WCr$_{2}$B$_{3}$ in Amm2, (001) in-plane biaxial strain of +2% | GGA-PBE | average volume per atom 9 Å³ per atom
SiSn in P3m1 | BLYP | formation energy per atom 0.2 eV atom⁻¹
Al$_{5}$GaSb$_{6}$ in P31m | GGA-PBEsol | density ρ 4.433 g/cc | nearest-neighbor distance averaged over all atoms 2.660 Å | length of lattice vector a 7.521 Å | unit-cell parameter c 7.152 Å | average Sb-site bond length (4 nearest neighbors) 2.667 Å
PbGeSiO$_{6}$ in P2 | r²SCAN (remark: doubtful: it includes the strain energy of another functional's geometry) | formation energy per atom -1.7 eV atom⁻¹
ordered Ga$_{0.5}$Al$_{1.5}$O$_{3}$ in R$\bar{3}$ | GGA-PBEsol | length of lattice vector a 4.848 Å | unit-cell parameter c 13.91 Å | density ρ 4.342 g/cc | nearest-neighbor distance averaged over all atoms 1.866 Å | shortest O–neighbor distance in the first coordination shell 1.842 Å | longest O–X distance (X = first-shell neighbor) 2.007 Å
Ti$_{4}$Fe$_{2}$O in C2/m | GGA-PBEsol (remark: doubtful: it includes the strain energy of another functional's geometry) | formation energy per atom -0.8 eV atom⁻¹
ordered Mg$_{0.75}$Zn$_{0.25}$O in Pm$\bar{3}$m, -4.5% [111] uniaxial strain | PET-OMat-S (machine-learned potential) | average volume per atom 10 Å³ per atom
wurtzite InN in P63mc, +1.5% biaxial strain in the (0001) plane | PBE+D3 | average volume per atom 16 Å³ per atom [experiment: unstrained InN (P63mc): volume 15.39 Å³/atom (diffraction)]
Nb$_{2}$RhCoAl$_{4}$ in R$\bar{3}$m, at a pressure of 12 GPa | LAK | magnetic moment 0.1 μ_B/atom
CdMn$_{3}$Te$_{4}$ in P$\bar{3}$m1, +3% [11$\bar{2}$0] uniaxial strain | r²SCAN (remark: not the ground state) | magnetic moment 1.8 μ_B/atom
SiO$_{2}$ in P1 | GGA-PBEsol (remark: doubtful) | hole effective mass (harmonic mean over directions) 4.682 mₑ
hexagonal MnPtGa in P6$_{3}$/mmc, AFM stacking of FM (10$\bar{1}$0) layers | DFT-LDA (remark: doubtful: it includes the strain energy of another functional's geometry) | ΔE vs. FM start 52.97 meV per Mn atom
Au$_{4}$PbSiP$_{4}$ in Amm2 | PET-OMat-S (machine-learned potential) (remark: without LO-TO splitting) | highest optical phonon frequency at Γ 504 cm-1
Bi$_{2}$S$_{3}$, two-dimensional crystal, biaxial strain ε$_{∥}$ = +3.6% | GGA-PBEsol | lowest zone-center optical phonon frequency (negative if imaginary) 39.47 cm-1
15R-SiC in R3m, (0001) in-plane biaxial strain of +0.5% | r²SCAN | average volume per atom 10 Å³ per atom [experiment: unstrained SiC (P3m1): volume 10.34 Å³/atom (diffraction)]
TaMoSe$_{4}$, two-dimensional crystal, uniaxial ΔL/L$_{0}$ = -1% along the in-plane direction orthogonal to a shortest lattice vector | r²SCAN | length of lattice vector a 3.417 Å | b 5.852 Å | nearest-neighbor distance averaged over all atoms 2.554 Å | geometric thickness (center to center of the outermost atoms) 3.334 Å | shortest Se–neighbor distance in the first coordination shell 2.546 Å | longest Se–X distance (X = first-shell neighbor) 2.585 Å
BeY$_{3}$PS$_{4}$ in P$\bar{4}$3m, (001) in-plane biaxial strain of -4.5% | PW91 | strain-induced change in total energy 30.85 meV/atom | direction-averaged in-plane stress σ$_{ip}$ (positive for tension) -5.020 GPa
W$_{3}$Re in Immm | EAM (force field) | average volume per atom 15 Å³ per atom
NaBiSn$_{2}$O$_{6}$ in P4/mmm | GGA-PBEsol | lowest zone-center optical phonon frequency (negative if imaginary) -147.5 cm-1
CuPt-ordered InGaP2 in R3m | MACE-MPA-0 (machine-learned potential) (remark: without LO-TO splitting) | highest optical phonon frequency at Γ 341 cm-1 [experiment: InGaP2 (alloy, F-43m): highest zone-centre phonon 372 cm⁻¹ (infrared transmission)]
ordered In$_{0.5}$Al$_{0.5}$Sb$_{0.5}$As$_{0.5}$ in Pmm2 | GGA-PBE | average volume per atom 30 Å³ per atom
rock-salt TlCl in Fm-3m | GGA-PBE | average volume per atom 35 Å³ per atom [experiment: TlCl (Pm-3m): volume 29.68 Å³/atom (diffraction)]
TaNb2C3 in R32, +3% uniaxial strain along [0001] | GGA-PBEsol (remark: without LO-TO splitting) | highest optical phonon frequency at Γ 503 cm-1
TiReSe$_{4}$ in P$\bar{6}$m2, at a pressure of 0.5 GPa | DFT-LDA | computed energy gap 0.0 eV
ZrSnSe$_{4}$ in P$\bar{4}$m2 | GGA-PBE (remark: without LO-TO splitting) | highest optical phonon frequency at Γ 222 cm-1
Ca$_{2}$SnPBr$_{3}$ in P4/mmm | r²SCAN | formation energy per atom -1.5 eV atom⁻¹
Ge$_{3}$C in C2/m | GGA-PBE (remark: without LO-TO splitting) | highest optical phonon frequency at Γ 878 cm-1
rock-salt CeS, lattice parameters set to LaS values | GGA-PBEsol | computed energy gap 0.0 eV [experiment: unstrained CeS (cubic, Fm-3m): band gap 0 eV (metallic, no gap)]
CdZnMnO$_{4}$ in P4$_{1}$22 | PBE+U | maximum local spin moment 3.200 μB
MgCu$_{3}$O$_{4}$ in Amm2 | r²SCAN | density ρ 4.806 g/cc | nearest-neighbor distance averaged over all atoms 1.937 Å | length of lattice vector a 3.158 Å | b 7.762 Å | unit-cell parameter c 7.864 Å | average Cu-site bond length (4 nearest neighbors) 1.956 Å
HfPtS$_{2}$Se$_{2}$ in C2/m | PET-OMat-S (machine-learned potential) (remark: doubtful: it includes the strain energy of another functional's geometry) | formation energy per atom -0.8 eV atom⁻¹
WC-type NbN in P$\bar{6}$m2, +1% (0001) biaxial strain, out-of-plane dimension fixed | r²SCAN | lowest zone-center optical phonon frequency (negative if imaginary) 503.1 cm-1